Computed values

* CaV2O6 (space group C2/m, no. 12), hole carriers: HSE06 + spin-orbit coupling S at carrier concentration 1e+18 cm⁻³ and T = 600 K 814 μV/K, S at carrier concentration 1e+19 cm⁻³ and T = 600 K 616 μV/K, S at carrier concentration 1e+20 cm⁻³ and T = 600 K 417 μV/K, S at carrier concentration 1e+21 cm⁻³ and T = 600 K 218 μV/K
* CuAsO3 (space group R-3, no. 148): r2SCAN + spin-orbit coupling (remark: The undoped crystal's own electrons and holes change the coefficient by 10 μV/K or more up to 10²¹ per cm³ at 300 K, up to 10²¹ at 600 K and up to 10²¹ at 900 K, and the second set's often at heavier doping and lower temperature too. Those values, of which some even have their sign reversed, hang on the overlap, and on giving electrons and holes the same relaxation time. r2SCAN can close a real gap. HSE06 gives these bands a gap of 0.80 eV; The holes are so heavy that they may hop rather than move in bands, which the calculation assumes) intrinsic carrier conc. (T = 300 K) 1.6e+20 cm^-3, intrinsic carrier conc. (T = 600 K) 2.9e+20 cm^-3, intrinsic carrier conc. (T = 900 K) 4.4e+20 cm^-3
* K6IBr5 (space group C2/m, no. 12): r2SCAN+rVV10 rms atomic displacement of potassium per Cartesian direction at 298 K 0.168 Å, rms atomic displacement of iodine per Cartesian direction at 298 K 0.163 Å, rms atomic displacement of bromine per Cartesian direction at 298 K 0.166 Å
* Sc2O2Te (space group I4/mmm): HSE06 + spin-orbit coupling undoped thermopower at 300 K with ∇T along a 522 μV/K, undoped thermopower at 600 K with ∇T along a 304 μV/K, undoped thermopower at 900 K with ∇T along a 230 μV/K, Seebeck coefficient S_c of the undoped material at 300 K 964 μV/K, Seebeck coefficient S_c of the undoped material at 600 K 575 μV/K, Seebeck coefficient S_c of the undoped material at 900 K 439 μV/K
* Cs2CrO4 (space group Pnma, no. 62): DFT-HSE06 ε_inf 2.76, refractive index n 1.66, optical birefringence 0.016, below-bandgap Fresnel reflectance 0.062, α_el 13.1 Å³ per formula unit [experiment: refractive index 1.753 (powder, at 589 nm, middle principal value, grain immersion in white light)]
* La2O2(O2) (space group C2/m, no. 12): DFT-r2SCAN rms atomic displacement of lanthanum per Cartesian direction at 298 K 0.068 Å, rms atomic displacement of oxygen per Cartesian direction at 298 K 0.088 Å
* BiTeO4 (space group Cc, no. 9): DFT-r2SCAN average volume per atom 14.0 Å³/atom
* BaRh2(P2O7)2 (space group P-1, no. 2): DFT-r2SCAN average volume per atom 13.2 Å³/atom
* Ca4DyO(BO3)3 (space group Cm, no. 8): DFT-r2SCAN conduction-band Fröhlich electron–phonon coupling constant 2.90, binding energy of the electron polaron 185 meV, polaron-renormalized electron effective mass 1.2 m_e, Fröhlich α (holes) 6.57, mean LO phonon frequency ω_LO 61 meV
* Li3AmSb2 (space group P-3m1, no. 164): DFT-r2SCAN (remark: without LO-TO splitting) highest optical phonon frequency at Γ 378 cm⁻¹
* BaLaCuTe2Se (space group Cmcm), electrons: HSE06 + spin-orbit coupling S at carrier concentration 1e+18 cm⁻³ and T = 600 K -492 μV/K, S at carrier concentration 1e+19 cm⁻³ and T = 600 K -296 μV/K, S at carrier concentration 1e+20 cm⁻³ and T = 600 K -123 μV/K
* ZrGeTeSe3 (space group Cmc21), at 600 K: r2SCAN+rVV10 median group velocity of heat-carrying phonons along the direction of lowest thermal conductivity 1.3 km/s, median heat-carrier lifetime in the least thermally conductive direction 35 ps
* Ag2HgSiTe4 (space group I-42m, no. 121), at 300 K: r2SCAN+rVV10 lattice contribution to the thermal conductivity along a within one grain of size 100 nm 0.41 W m⁻¹ K⁻¹, lattice thermal conductivity κ_L of an individual 100 nm crystallite along the b axis 0.41 W m⁻¹ K⁻¹, intragranular κ_lat along the c axis (grain size 100 nm) 0.33 W m⁻¹ K⁻¹
* PdSO4 (space group C2/c, no. 15), at 600 K: DFT-r2SCAN median group velocity of heat-carrying phonons along the direction of lowest thermal conductivity 1.6 km/s, median heat-carrier lifetime in the least thermally conductive direction 5.5 ps
* K2HgSnSe4 (space group I-42m, no. 121): r2SCAN+rVV10 and r2SCAN frequency of the strongest IR mode 144 cm⁻¹, IR intensity of the most intense mode 377 km/mol, total integrated IR intensity 1148 km/mol, largest ω_LO among the polar modes 253 cm⁻¹
* Sr5Sn2As6 (space group Pbam, no. 55), at 600 K: r2SCAN+rVV10 lattice thermal conductivity (κ_l) along [100] 0.77 W m⁻¹ K⁻¹, κ_ph ∥ b 0.76 W m⁻¹ K⁻¹, κ_ph ∥ c 1.5 W m⁻¹ K⁻¹